Computed values

MgHf5N6 [C2/m] | DFT-r2SCAN | net spin moment: 0.0 μB per atom
Na3Ru4O12 [P1] | DFT-r2SCAN | ΔH$_f$: -1.3 eV atom⁻¹
BeO [F-43m] | QSGW with the vertex | quasiparticle band gap from QSGW including vertex corrections: 10.79 eV | minimum direct band gap from QSGW with vertex corrections: 11.56 eV [measured: BeO (wurtzite, P63mc): band gap = 10.6 eV]
monoclinic aluminum niobate [C2/m] | DFT-r2SCAN | net spin moment: 0.0 μB per atom